Calculated properties

Task: estimate the MACE-MPA-0 (machine-learned potential) result for Al$_4$PAs$_3$ (Cm).
Answer: volume 22.7 A^3/atom

Task: estimate the WC result for ScIn$_3$O$_6$ (R3).
Answer: volume 12.4 A^3/atom

Task: estimate the DFT (PBEsol) result for CuPt-ordered InAlP$_2$.
Answer: volume 22.8 A^3/atom

Q: What does GFN1-xTB (tight binding) give for diamond-cubic germanium (Fd$\bar{3}$m)?
A: The volume is 24.4 A^3/atom.
Experimentally, it has a volume of 22.64 Å³/atom (298 K, diffraction).

Q: What does RPBE give for ZrSnSi$_2$O$_8$ (Immm)?
A: The volume is 10.7 A^3/atom.

Q: What does PET-OMAD-S (machine-learned potential) give for Ta$_2$NbCN$_2$ (Amm2)?
A: The volume is 11.5 A^3/atom.

Task: estimate the PET-MAD-S 1.6 (machine-learned potential) result for monoclinic aluminum niobate.
Answer: volume 11.8 A^3/atom

Task: estimate the r2SCAN meta-GGA result for SiGeC2 (P-4m2).
Answer: volume 11.2 A^3/atom

Q: What does DFT (PBEsol) give for HfTa$_2$ZrNbC$_5$ (Imm2)?
A: The volume is 11.5 A^3/atom.

Q: What does DFT (PBE) give for Sc$_2$AlRu (P4/mmm)?
A: The volume is 17.8 A^3/atom.

Q: What does DFT (PBEsol) give for Hf$_2$ZrTiO$_8$ (P2/m)?
A: The volume is 12.0 A^3/atom.

Q: What does SevenNet-0 (machine-learned potential) give for Ni2GeSi (P21/m)?
A: The volume is 12.9 A^3/atom.

Task: estimate the r2SCAN meta-GGA result for zircon-type thorium germanate.
Answer: volume 14.4 A^3/atom
When ThGeO4 (I41/amd) is measured, the volume is 14.24 Å³/atom (diffraction).

Task: estimate the PET-MAD-S 1.6+D3(BJ) (machine-learned potential) result for Cs2TiBrI2Cl3 (Cm).
Answer: volume 34.9 A^3/atom

Q: What does MACE-MPA-0+D3(BJ) (machine-learned potential) give for HgCdSeS (Pmm2)?
A: The volume is 27.5 A^3/atom.

Task: estimate the r2SCAN+D3(BJ) result for 4H-cadmium iodide.
Answer: volume 36.2 A^3/atom
Measurements on CdI2 (P3m1) find a volume of 35.47 Å³/atom (diffraction).

Task: estimate the r2SCAN+D3(BJ) result for W$_3$MoS$_4$Se$_4$ (Pm).
Answer: volume 19.2 A^3/atom

Task: estimate the DFT (PBEsol) result for Sr$_2$TiTaO$_6$ (P4/mmm).
Answer: volume 12.5 A^3/atom

Task: estimate the PET-OMat-S (machine-learned potential) result for MoN (P63/mmc).
Answer: volume 10.1 A^3/atom
In experiments on MoN (P63mc), the volume is 10.01 Å³/atom (diffraction).

Task: estimate the DFT (PBE) result for ZrNb$_2$C$_3$ (Immm).
Answer: volume 11.8 A^3/atom

Q: What does DFT (PBEsol) give for SnSiS$_2$Se$_2$ (C2)?
A: The volume is 26.4 A^3/atom.

Q: What does DFT (PBEsol) give for NiCo$_2$SiGe (P3m1)?
A: The volume is 12.0 A^3/atom.

Task: estimate the DFT (PBEsol) result for C40 chromium disilicide.
Answer: volume 11.7 A^3/atom
Experimentally, it has a volume of 12.02 Å³/atom (diffraction).

Task: estimate the WC result for AgBa$_3$N (P6$_3$/mmc).
Answer: volume 31.8 A^3/atom

Task: estimate the DFT (PBEsol) result for La3TiO6 (P-62m).
Answer: volume 19.8 A^3/atom

Q: What does revPBE give for CuZn (R$\bar{3}$m)?
A: The volume is 13.4 A^3/atom.
As measured, CuZn (Pm-3m) has a volume of 12.77 Å³/atom (diffraction).

Task: estimate the DFT (PBE) result for Y4P3N (Pm-3m).
Answer: volume 20.9 A^3/atom

Task: estimate the MACE-MPA-0 (machine-learned potential) result for MoSi3C4 (P3m1).
Answer: volume 11.0 A^3/atom

Task: estimate the DFT (PBEsol) result for MgZnS$_2$ (P$\bar{4}$m2).
Answer: volume 20.8 A^3/atom

Q: What does DFT (PBEsol) give for RbNaTe (F-43m)?
A: The volume is 41.7 A^3/atom.

Q: What does PET-OMAD-S (machine-learned potential) give for Ga$_3$Al$_2$BP$_6$ (Cm)?
A: The volume is 18.5 A^3/atom.

Q: What does AM05 give for Zn$_4$SeO$_3$ (P$\bar{4}$3m)?
A: The volume is 14.0 A^3/atom.